cubic Be₃P₂ [Ia-3, cubic] | r²SCAN | unit-cell parameter a: 10.20 Å; vs measured: a = 10.17 Å (cubic, anti-Mn2O3 type)
tetragonal RhO₂ [P4₂/mnm, tetragonal], neutral oxygen self-interstitial (Oᵢ), 24-atom cell | GGA-PBEsol | D(E) averaged from about 0.4 eV below to about 0.4 eV above E_F: 0.546 states/eV per atom
tetragonal ZrSiS [P4/nmm, tetragonal] | PET-OMat-S+D3(BJ) (machine-learned potential) | V/N: 16.5 Å³/atom; vs measured: volume = 16.86 Å³/atom (diffraction)
trigonal ZnSnN₂ [P3m1, trigonal], (11-20) slab, 6.8 Å film | LDA | conduction band minimum below the vacuum level: 5.36 eV
Bi₄Sb₂Te₆S₃, free-standing 2D crystal | PET-OMAD-S (machine-learned potential) | alloy formation energy referenced to the corresponding Bi₄Sb₂Te₉ and Bi₄Sb₂S₉ sheets: 27.30 meV atom⁻¹
rhombohedral SnGe₃I₈ [R-3m, rhombohedral] | rVV10 | V/N: 37.8 Å³/atom
TaNbN2 [Cm] | GGA-PBE | unit-cell parameter a: 7.723 Å | unit-cell parameter b: 2.956 Å | lattice parameter c: 7.723 Å
monoclinic CoGe | r²SCAN | ΔE_f: -0.06 eV per atom
CrSi [P213], (001) surface, 9.1 Å film | r²SCAN (remark: doubtful) | electron work function: 4.40 eV; vs measured: CrSi (P213): work function = 3.47 eV (298 K)
orthorhombic Si₂N₂O [Cmc2₁, orthorhombic], antimony incorporated on the silicon sublattice (Sb(Si)), 1 in 12 | MACE-MPA-0 (machine-learned potential) | ΔE_sub: 5.83 eV
monoclinic Al₄P₃As [Cm, monoclinic], neutral arsenic self-interstitial (Asᵢ), 48-atom cell | AM05 | calculated largest eigenvalue gap in the neighborhood of the Fermi level: 0.740 eV | calculated E_gap (HOMO-LUMO): 0.000 eV
pyrite-type PtP₂ [Pa-3, cubic] | HSE | calculated E_g (direct): 2.206 eV
NaCl-type NaH, (110) slab, 10.2 Å film | r2SCAN+D3(BJ) (remark: doubtful: it includes the strain energy of another functional's geometry) | γ_surf: 0.65 J/m^2
ScB₂, (11-20) slab, about 11 Å thick, with Al for the outermost Sc | GGA-PBE | calculated VBM–CBM gap: 0.00 eV
trigonal Ru₉Hg₃BC₂ [P-3m1, trigonal] | GGA-PBEsol | total magnetic moment per atom: 0.14 μB/atom
trigonal Hg₂STe [P3m1, trigonal], (11-20) slab, 8.8 Å film | GGA-PBE | valence band maximum below the vacuum level: 5.25 eV
rhombohedral CoFe [R-3m, rhombohedral], rhodium incorporated on the iron sublattice (Rh(Fe)), 1 in 16 | PET-OMat-S (machine-learned potential) | ΔE_sub: -0.11 eV
ZrTa4C5 [C2/m], Ti substituting for Ta (site 2 of 2), 1 in 12 | GGA-PBEsol | D(E) averaged from about 0.4 eV below to about 0.4 eV above E_F: 0.289 states/eV per atom
SnS₂, selenium incorporated on the sulfur sublattice (Se(S)) in a sheet, 1 in 24 | revPBE+D3(BJ) | valence band maximum below the vacuum level: 6.50 eV
trigonal Mg₂SnS₃ [P-3m1, trigonal], (10-10) slab, 16.4 Å film | HSE06@PBE | conduction band minimum below the vacuum level: 2.93 eV
half-Heusler VFeSb, (110) slab, 8.2 Å film | LDA | largest atomic spin magnetic moment: 0.390 μB
CdMnS2 [Pmn21], (100) surface, 8.2 Å film | GGA-PBE | mean NN distance: 2.400 Å | z_max − z_min of the slab's atomic positions: 6.595 Å | shortest nearest-neighbor distance: 2.332 Å
ferroelectric LiTaO3 [R3c], (11-20) surface, 10.4 Å film | WC (remark: doubtful: it includes the strain energy of another functional's geometry) | γ_surf: 1.34 J/m^2
FeSi-type RuSi [P2₁3, cubic], (001) slab, 9.4 Å film | HSEsol (remark: doubtful: the k-mesh, or the interpolation on it, may be too coarse) | electron work function: 4.89 eV